Calculated properties

At the HSE level, PdRuHf2P2 [Pmm2] shows a density of 9.978 g/cm³ and a mean distance to the nearest neighbour of 2.542 Å.
At the GFN1-xTB (tight binding) level, BN [F-43m] (+3.6% shear strain between [110] and [001]) shows a calculated smallest direct gap of 9.092 eV. Measurements on BN (hexagonal (h-BN), P63/mmc) find a smallest direct gap of 6.4 eV (film, 300 K, photocurrent spectroscopy).
At the r²SCAN level, AuRbH2S2 [Pm] shows a mean electron effective mass of 0.26 electron masses.
At the LDA level, SiAs [R3m] (on the lattice of SiP) shows a bulk modulus of 66 GPa.
At the SevenNet-0 (machine-learned potential) level, SnMnTl4F12 [R-3m] (at 6 GPa) shows a volume of 15.1 Å³ per atom.
At the WC level, wurtzite MgTe shows a shear modulus (Hill average) of 10.93 GPa, a Young's modulus (Hill average) of 29.82 GPa, an elastic constant C11 of 52.13 GPa, an elastic constant C12 of 30.91 GPa and an elastic constant C13 of 26.61 GPa.
At the HSE level, Mg6Te5Se [C2/m] (+3.6% shear strain between [001] and [010]) shows a calculated band gap of 0.99 eV.
According to HSE, Al2YLa [Amm2] (remark: doubtful: it includes the strain energy of another functional's geometry) has a formation energy of -0.45 eV per atom.
According to r²SCAN, RuCrTi2N4 [P3m1] has a calculated band gap of 0.00 eV.
According to r²SCAN, NbTa3O6 [P-1] (-1.2% uniaxial strain along [100]) has a longest distance from Nb to its first shell of neighbours of 2.312 Å and a mean transverse strain of 0.300 %.
According to HSE, SrAuIn [Pnma] (+1.5% biaxial strain in the (001) plane) has a calculated band gap of 0.00 eV.
According to BEEF-vdW, Hf2CrSi6 [C222] has a density of states within about 0.2 eV of the Fermi level of 0.326 states/eV per atom.
At the HSE level, MoNiF6 [R-3] shows a bulk modulus of 24 GPa.
According to r²SCAN, ZnAuPtPd [I4/mmm] has a bulk modulus of 180 GPa.
According to rev-vdW-DF2, Al3InS4 [P6_3mc] (+3% biaxial strain in the (0001) plane, other dimensions held) has a mean in-plane stress, positive in tension of 3.422 GPa.
At the r2SCAN-L level, tetragonal bilayer Ruddlesden–Popper Ni2La3O7 shows a calculated band gap of 0.00 eV.
According to WC, MoTa3N2 [P3m1] has a density of states within about 0.2 eV of the Fermi level of 0.516 states/eV per atom.
At the GW (G₀W₀@HSE06) level, InAlAgLiS4 [I-4] (+0.75% shear strain between [001] and [100]) shows a calculated band gap of 3.56 eV.
At the GGA-PBEsol level, Cd2STe [R3m] shows a volume of 29.3 Å³ per atom.
According to r²SCAN, thortveitite-type V2Mn2O7 has a largest spin moment on one atom of 4.163 μB. Experimentally, V2Mn2O7 (alpha, triclinic, P-1) has an ordered moment of 5.19 μB (single crystal, for Mn, 4 K, single-crystal neutron diffraction refinement).
According to rVV10, C6H8Cl2N2Ni [P2/c] (remark: doubtful) has a hole mass (harmonic mean over directions) of 2.396 m_e.
According to r²SCAN, MnK2S2 [Ibam] (+1.5% uniaxial strain along [100]) has a volume of 27.4 Å³ per atom. In the lab, unstrained MnK2S2 (Ibam) shows a volume of 27.06 Å³/atom (diffraction).
At the LDA level, CsCdN3O6 [R3] (remark: doubtful: it includes the strain energy of another functional's geometry) shows a formation energy of -0.95 eV per atom.
According to r2SCAN-L, NiPt2 [Immm] (spins ferromagnetic) has a density of states within about 0.4 eV of the Fermi level of 1.339 states/eV per atom, a spin polarisation near the Fermi level of -36.28 % and a largest spin moment on one atom of 0.830 μB.
According to LDA, Hf2Cu4Se5S [Pm] has a median energy of the optical transitions of 3.019 eV.
According to GGA-PBEsol, CsLi2AsI6 [R-3] has a density of 3.974 g/cm³, a mean distance to the nearest neighbour of 2.967 Å, a lattice constant a of 7.234 Å, a lattice constant c of 27.19 Å and a mean distance from the Cs site to its 6 nearest neighbours of 3.812 Å.
According to PET-OMAD-S (machine-learned potential), YCa3 [Cmmm] has a volume of 36.9 Å³ per atom.
According to BEEF-vdW, Mn3Pd4 [C2/m] (remark: not the ground state) has a density of states within about 0.2 eV of the Fermi level of 0.499 states/eV per atom, a spin polarisation near the Fermi level of -43.53 % and a largest spin moment on one atom of 3.976 μB.
At the DD-r2SCANH level, NbRb3O4 [I-42m] (+4.5% biaxial strain in the (100) plane, other dimensions held) shows a calculated band gap of 6.57 eV.
According to rVV10+SOC, CuAg3Se2 [R32] has a density of states within about 0.2 eV of the Fermi level of 0.053 states/eV per atom.
According to r²SCAN, Co2Pt2Cu3 [C2/m] has a net magnetic moment of 0.62 μB per atom.
At the r²SCAN level, In2Co2AgAu [P3m1] shows a volume of 16.7 Å³ per atom.